DFT results

When rhombohedral BaBiO3 [R-3, no. 148] (uniaxial strain ε = -0.8% along [0001]) is calculated with rMS-RPBEl, the volume is 17.1 Å³/atom. Experimentally, unstrained BaBiO3 (R-3) has a volume of 16.58 Å³/atom (diffraction).
We ran PET-MAD-S 1.6 (machine-learned potential) on Al4NAs2Sb [I-4, no. 82] and found that its volume is 20.2 Å³/atom.